Simulation summary

MnIr in P4/mmm was studied in PBEsol+SOC, where its density of states within about 0.4 eV of the Fermi energy equals 0.988 states/eV per atom, its maximum site-projected spin moment equals 2.044 μB and its largest orbital moment magnitude on any atom equals 0.063 μB. Cu₅Ag₂ in I4/mmm (started as I4/mmm) was studied in r2SCAN+D4, where its density of states within about 0.2 eV of the Fermi energy equals 0.281 states/eV per atom. Within BEEF-vdW, Ti₃SiB in Cmcm (at 2 GPa) is found to have a density of states within about 0.2 eV of the Fermi energy of 0.728 states/eV per atom. Hg₄MgSTe₄ in I-4m2 was studied in SevenNet-l3i5 (machine-learned potential), where its E_form equals -0.29 eV/atom. Al4V3C6 in R-3m was studied in PBEsol, where its E_form equals -0.13 eV/atom. Within AM05, AuMgRbTe₂ in Cmme is found to have an E_form of -0.69 eV/atom. Within SCAN, AlInCu₂Se₄ in Ama2 is found to have a R(589 nm) of 26.71 %, a refractive index n (λ = 589 nm) of 3.007, a k (589 nm) of 0.596, a refractive index n (λ = 193 nm) of 2.293 and a k (193 nm) of 2.011. VTiHfSe₆ in Cm (-1.5% uniaxial strain along [010]) was studied in r2SCAN+D3(BJ), where its mean atomic volume equals 22.3 A^3/atom. Ge₂SeTe in P4/mmm was studied in PET-OMat-S (machine-learned potential), where its B_0 equals 53 GPa. As measured, Ge2SeTe (alloy, R3m) has a bulk modulus of 43 GPa (synchrotron powder XRD in a diamond anvil cell). Cd₅HgS₄Te₂ in P3m1 was studied in PBEsol, where its E_form equals -0.45 eV/atom. Within LDA, C₂H₆N₁₀O₂ in P-1 (at 1.5 GPa) (remark: doubtful) is found to have a hole effective mass (harmonic mean over directions) of 3.973 m₀. IrFe₃ in P4/mmm (+2.4% biaxial strain in the (001) plane) was studied in PBEsol, where its relative change in the (001) interplanar spacing equals -2.722 %.